Simulation summary

| Crystal | Space group | Functional | Remark | Result | experimental value |
|---|---|---|---|---|---|
| pekovite (SrSi2B2O8) | - | HSE06 | - | theoretical smallest direct band-gap energy Eg,dir 7.46 eV; bandgap calculated with spin–orbit coupling (SOC) 7.46 eV | - |
| Ba3NiO4 (barium nickel oxide) | No. 167 | HSE06 | - | theoretical smallest direct band-gap energy Eg,dir 3.62 eV | - |
| SnW2O8 (tin tungsten oxide) | No. 13 | HSE06 | - | theoretical smallest direct band-gap energy Eg,dir 4.43 eV; ρ 7.53 g/cm^3; energy relative to the most stable decomposition products 81 meV atom⁻¹ | - |
| NiSeO4 | Cmcm | HSE06 | - | theoretical smallest direct band-gap energy Eg,dir 4.77 eV | - |
| CaGeO3 wollastonite | P-1 | HSE06 | - | theoretical smallest direct band-gap energy Eg,dir 5.51 eV; bandgap calculated with spin–orbit coupling (SOC) 5.37 eV | - |
| TlCuHfS3 (thallium copper hafnium sulfide) | No. 63 | HSE06 | - | theoretical smallest direct band-gap energy Eg,dir 1.77 eV | - |
| YInS3 (yttrium indium sulfide) | No. 11 | r²SCAN | - | theoretical smallest direct band-gap energy Eg,dir 2.44 eV | - |
| ordered MgSe0.2S0.8 | No. 139 | HSE06 | - | theoretical smallest direct band-gap energy Eg,dir 3.67 eV; bandgap calculated with spin–orbit coupling (SOC) 3.44 eV; ρ 3.01 g/cm^3; energy relative to the most stable decomposition products 14 meV atom⁻¹ | - |
| SrDy2O4 (strontium dysprosium oxide) | No. 62 | HSE06 | 4f levels left out | theoretical smallest direct band-gap energy Eg,dir 5.23 eV | - |
| CaGa4O7 (calcium gallium oxide) | No. 15 | r²SCAN0 | - | theoretical smallest direct band-gap energy Eg,dir 5.69 eV; bandgap calculated with spin–orbit coupling (SOC) 5.69 eV; ρ 4.47 g/cm^3; energy relative to the most stable decomposition products -5 meV atom⁻¹ | - |
| Gd2HgO4 (gadolinium mercury oxide) | No. 12 | HSE06 | - | theoretical smallest direct band-gap energy Eg,dir 3.78 eV; bandgap calculated with spin–orbit coupling (SOC) 3.71 eV | - |
| HfZrSeS5 | No. 6 | HSE06 | - | theoretical smallest direct band-gap energy Eg,dir 1.88 eV | - |
| CdSnTeO6 | No. 149 | HSE06 | - | theoretical smallest direct band-gap energy Eg,dir 3.76 eV; ρ 6.47 g/cm^3; energy relative to the most stable decomposition products 22 meV atom⁻¹ | - |
| double perovskite Ba2InTaO6 | - | r²SCAN | - | theoretical smallest direct band-gap energy Eg,dir 4.85 eV | - |
| Ba2Sc2(B2O5)(BO3)2 | No. 15 | HSE06 | - | theoretical smallest direct band-gap energy Eg,dir 5.32 eV | - |
| ordered Cd0.8Zn0.2S | No. 82 | HSE06 | - | theoretical smallest direct band-gap energy Eg,dir 2.28 eV | - |
| β-FeMoO4 | No. 12 | r²SCAN+U+rVV10 | - | theoretical smallest direct band-gap energy Eg,dir 1.72 eV; bandgap calculated with spin–orbit coupling (SOC) 1.72 eV | - |
| KLiZnO2 | C2/m | HSE06 | - | theoretical smallest direct band-gap energy Eg,dir 3.90 eV; ρ 3.70 g/cm^3; energy relative to the most stable decomposition products -23 meV atom⁻¹ | - |
| Al4SiO8 | No. 2 | HSE06 | - | theoretical smallest direct band-gap energy Eg,dir 6.68 eV | Al4SiO8 (mullite, Pbam): band gap 7.7 eV (single crystal, electron energy loss) |
| MgInAlS4 (magnesium indium aluminum sulfide) | No. 156 | HSE06 | - | theoretical smallest direct band-gap energy Eg,dir 2.50 eV | - |
| Janus SnSeS | - | HSE06 | - | theoretical smallest direct band-gap energy Eg,dir 2.19 eV | - |
| GaAl2P3 (gallium aluminum phosphide) | No. 9 | r²SCANh | - | theoretical smallest direct band-gap energy Eg,dir 2.73 eV; bandgap calculated with spin–orbit coupling (SOC) 2.36 eV; ρ 2.94 g/cm^3; energy relative to the most stable decomposition products 4 meV atom⁻¹ | - |
| Ge3Si | P-4m2 | HSE06 | - | theoretical smallest direct band-gap energy Eg,dir 1.18 eV; bandgap calculated with spin–orbit coupling (SOC) 0.83 eV | - |
| LaGaSe2 (lanthanum gallium selenide) | No. 6 | HSE06 | - | theoretical smallest direct band-gap energy Eg,dir 1.74 eV | - |
| K2PdF4 (potassium palladium fluoride) | No. 12 | HSE06 | - | theoretical smallest direct band-gap energy Eg,dir 4.34 eV | - |
| ordered Hg0.25Zn0.75Te | No. 31 | r²SCAN+rVV10 | - | theoretical smallest direct band-gap energy Eg,dir 1.18 eV | - |
| PbZrO4 (lead zirconium oxide) | No. 4 | r²SCAN | - | theoretical smallest direct band-gap energy Eg,dir 1.91 eV | - |
| IrSbS | No. 29 | HSE06 | - | theoretical smallest direct band-gap energy Eg,dir 2.31 eV | - |
| PbGeSe2 | No. 6 | HSE06 | - | theoretical smallest direct band-gap energy Eg,dir 0.95 eV | - |
| beta-HfB2O5 | - | HSE06 | - | theoretical smallest direct band-gap energy Eg,dir 6.42 eV; bandgap calculated with spin–orbit coupling (SOC) 6.27 eV | - |
| wolframite-type ScNbO4 | - | HSE06 | - | theoretical smallest direct band-gap energy Eg,dir 5.17 eV | optical gap 4.8 eV (from a fit with excitons, not a Tauc plot, at room temperature, by diffuse reflectance, on a powder) |
| Cu2ZnSnS4 | Pc | r²SCAN | - | theoretical smallest direct band-gap energy Eg,dir 0.51 eV | - |